Calculated properties

IrSe2 (iridium diselenide) [Pnma], at the r2SCAN geometry / DD-r²SCANH (remark: without spin–orbit coupling, which may invert its bands) / computed electronic band gap 0.49 eV [measured: optical gap = 1.0 eV (orthorhombic, polycrystal, p-type, approximate value)]
β-lithium gallate / GGA-PBEsol / V/N 10.8 Å3/atom [measured: volume = 10.75 Å³/atom (diffraction)]
Li3NiCoMnO6 [C2] / revPBE+D3 (remark: the highest polar mode's) / transverse optical phonon frequency at the Γ point 584 cm^-1
delta-niobium nitride / B3LYP / a 4.433 Å [measured: a = 4.382 Å (diffraction)]
cubic europium(II) fluoride / PBEsol+U, on the crystal relaxed again in that / top Γ-point phonon frequency ν_max with the long-range dipole-dipole (LO-TO) correction 349 cm^-1 / zone-centre longitudinal optic mode frequency 349 cm^-1 [measured: zone-centre LO phonon = 347 cm⁻¹ (fluorite, 298 K)]
rhombohedral boron carbide / GGA-PBE / optical permittivity ε_opt 8.27
Nb5Si3 (pentaniobium trisilicide) [I4/mcm] / vdW-DF-cx / V/N 15.9 Å3/atom [measured: volume = 15.91 Å³/atom (diffraction)]
LaVI5O16 [P21/c] / HSE / a 7.564 Å / cell parameter along the b axis 18.159 Å / unit-cell parameter c 12.729 Å / ∠(a, c) 124.20 °
rock-salt sodium fluoride [Fm-3m] / r²SCAN / C33 119 GPa / C44 28.9 GPa / C66 28.9 GPa [measured: C44 = 28.22 GPa (NaCl type, single crystal, 300 K, adiabatic)]
cubic germanium telluride / BLYP (remark: of the electrons alone, at long wavelengths) / index of refraction 7.38 / n_max − n_min 0.000 [measured: GeTe (R3m): refractive index = 6 (polycrystal, 298 K, zero-frequency limit, electronic part only)]
Ba4Ru3O10 [Cmce] / BLYP / bulk modulus B 89 GPa [measured: bulk modulus = 113.3 GPa (X-ray diffraction to 5.4 GPa)]
beta-gallium(II) sulfide [P63/mmc], after r2SCAN+rVV10 structural relaxation / r²SCANh / computed electronic band gap 2.42 eV [measured: band gap = 2.59 eV (beta polytype, hexagonal, 77 K)]
Mg7Si4O14(OH)2 [C2] / RPBE / bulk modulus B 115 GPa [measured: Mg1.75SiH0.5O4 (alloy, hydrous wadsleyite, Imma): bulk modulus = 153 GPa (single crystal, isothermal, K' fixed at 4, high-pressure X-ray diffraction)]
δ-NbNi3 / B3LYP / V/N 12.4 Å3/atom [measured: volume = 12.44 Å³/atom (diffraction)]
CsCl-type TmCd [Pm-3m] / r²SCAN+D3 / a 3.644 Å [measured: a = 3.66 Å]
Ba2EuSbO6 [Fm-3m] / PBE0 (remark: of the electrons alone, at long wavelengths) / index of refraction 1.97 / n_max − n_min 0.00655